compound	space group	system	functional	remark	result	experiment
SnSb₃(PO₄)₄	#6	-	r²SCAN	-	energy above the convex hull 55 meV atom⁻¹; cohesion energy 4.91 eV/atom; formation energy with SOC -1.991 eV/atom	-
La₄Al₆O₁₅	#15	-	r²SCAN	-	αh 13.7	-
FeRh₄IrPt₂	#10	-	r2SCAN+SOC	-	iron orbital moment m_orb for the [−0.21 0 1] spin direction 0.091 μ_B; iron orbital moment m_orb for the [1 0 0.15] spin direction 0.059 μ_B	-
tetragonal BiOF(001)/tetragonal AlInAs₂(001) [zincblende (100)] junction	-	-	r2SCAN+rVV10 with HSE06 band edges	this method missed its lab check	barrier height for electrons going from AlInAs₂ to BiOF -0.57 eV	-
BaLa2O4	Pnma	Ba on La's site, site 4c at 0.08 0.25 0.39, in the growth that favours it most	r2SCAN with HSE06 band edges	-	formation energy for EF in the middle of the band gap -0.36 eV	-
Ni2IrGa	P4/mmm	-	r²SCAN	-	principal EFG component Vzz at the Ir site -18.5 ×10²¹ V/m²; asymmetry parameter of the electric field gradient at Ir 0.00	-
cubic C(110)/orthorhombic YF₃(010) junction	-	-	r2SCAN+rVV10 with HSE06 band edges	-	barrier height for holes going from C to YF₃ 3.97 eV; barrier height for electrons going from YF₃ to C -1.03 eV	-
EuHg₃	#194	-	r2SCAN+U	-	paramagnetic Curie–Weiss temperature 41 K	Curie-Weiss temperature = -69 K (MgCd3 type)
IrIn6Ge2	P-62m	193Ir Mössbauer spectrum	r²SCAN	-	QS(Ir) 1.21 mm/s; principal EFG component Vzz at the Ir site 7.84 ×10²¹ V/m²; asymmetry parameter of the electric field gradient at Ir 0.00	-
C₄₉H₂₆	#1	-	r2SCAN+rVV10 shifted to the HSE06 gap	-	optical absorption edge at 10 μm⁻¹ (direct transitions only) 3.02 eV; linear absorption coefficient (direct transitions, 589 nm) 1.0 per μm	-
Hf₂N₂Se	#194	Nb_Hf center, in the growth that favours it most	r2SCAN with HSE06 band edges	-	formation energy E_f of the defect with charge +1 for a Fermi level at the top of the valence band -0.59 eV; formation energy E_f of the defect with charge 0 for a Fermi level at the top of the valence band 0.86 eV	-
Ti₄VPd	#12	-	r2SCAN+SOC	-	vanadium orbital moment m_orb for the [0.02 0.02 1] spin direction -0.022 μ_B; vanadium orbital moment m_orb for the [1 −0.02 0.46] spin direction -0.020 μ_B	-
cubic TbHg(111) on a 6H SiC(0001)B substrate	-	-	r2SCAN+rVV10	-	shortest interatomic distance across the interface 2.38 Å; dipole potential step across the interface -1.76 eV	-
HgIn₂SnBr₄	#12	-	r2SCAN+rVV10	-	principal EFG component Vzz at the Hg site 7.02 ×10²¹ V/m²; asymmetry parameter of the electric field gradient at Hg 0.65; absolute value of the nuclear quadrupole coupling constant of mercury 65.7 MHz; frequency of the uppermost Hg NQR line 35.1 MHz	-
Sr₂RhN	#123	-	r2SCAN+rVV10	-	ρ × λ (worst axis) 69.8 ×10⁻¹⁶ Ω m²	-
Ag2Mo2O7	P-1	Nb on Mo's site, site 2i at 0.24 0.73 0.04, in equilibrium with the phases into which the crystal would decompose	r2SCAN with HSE06 band edges	-	formation energy for EF in the middle of the band gap 0.59 eV	-
bcc Rb	-	-	GGA-PBEsol	from a calculation that gave no moduli	elastic constant C11 3.3 GPa; elastic constant C12 2.8 GPa; elastic constant C13 2.8 GPa; elastic constant C33 3.3 GPa; elastic constant C44 2.1 GPa; elastic constant C66 2.1 GPa	C11 = 3.42 GPa (6 K), C12 = 2.44 GPa (bcc), C44 = 1.71 GPa (cubic, single crystal, 170 K)
NH₄La(SO₄)₂	#11	CB electrons	HSE06+SOC	-	maximum power factor divided by relaxation time at 300 K 6.6 ×10¹⁰ W/(m K² s); maximum power factor divided by relaxation time at 600 K 9.1 ×10¹⁰ W/(m K² s); maximum power factor divided by relaxation time at 900 K 8.7 ×10¹⁰ W/(m K² s)	-
K₂CrF₈	#12	-	r²SCAN	-	c-axis electron effective mass 6.5 m_0	-
CePdIn₂	#63	-	r²SCAN	-	absolute value of the nuclear quadrupole coupling constant of indium 137 MHz; frequency of the uppermost In NQR line 22.8 MHz	-
Ba₆IrSe₂Br₃	#12	-	r2SCAN+rVV10	-	NN Ba–Ir separation 2.99 Å; NN Ba–Se separation 3.26 Å; NN Ba–Br separation 3.37 Å	-
Mn2Zn6Al	Fmmm	-	r2SCAN+SOC	-	magnetic anisotropy energy density 0.0092 MJ/m³; E_MAE 0.0036 meV per magnetic atom	-
TiSnO4	I41md	at 300 K	r²SCAN	-	frequency below which phonons contribute 50% of κL 84 1/cm; frequency below which phonons contribute 90% of κL 262 1/cm	-
Y₃Mg₃Cu₂Au	#189	-	r²SCAN	-	absolute value of the nuclear quadrupole coupling constant of gold 85.7 MHz; frequency of the uppermost Au NQR line 42.9 MHz	-
SrIr₄B₄	#86	-	r²SCAN	-	principal EFG component Vzz at the Ir site -11.1 ×10²¹ V/m²; asymmetry parameter of the electric field gradient at Ir 0.84	-
La4NiPt	P21/m	-	r²SCAN	-	Fermi-level DOS including spin-orbit effects 0.91 per eV per atom; cohesive energy including spin-orbit coupling 4.71 eV/atom	-
AgCu₂VSe₄	#111	-	HSE06+SOC	-	thermopower of the undoped material at 900 K assuming DOS-proportional scattering 892 uV/K	-
tetragonal Fe₂B(001)/4H SiC(11-20) Schottky contact	-	-	r2SCAN+rVV10 with HSE06 band edges	this method failed a lab check: a barrier's change between two metals on one substrate	barrier height ΦBn 1.27 eV	-
La₄ZnIn₂	#166	-	r²SCAN	-	paramagnetic Curie–Weiss temperature 71 K	-
rhombohedral KHoS₂(10-14)/cubic PbSe(110) junction	-	-	r2SCAN+rVV10 with HSE06 band edges	4f levels left out; this method missed its lab check	barrier height for electrons going from PbSe to KHoS₂ 1.73 eV	-
CsIrZnH₆	#149	-	r²SCAN	-	absolute value of the nuclear quadrupole coupling constant of iridium 52.6 MHz; frequency of the uppermost Ir NQR line 26.3 MHz	-
Ca₄Ru₂O₉	#14	-	r²SCAN	-	antiferromagnetic-to-paramagnetic transition temperature 92 K; magnetic ordering temperature in the mean-field approximation 189 K; lowest magnon velocity 6.4 km/s	-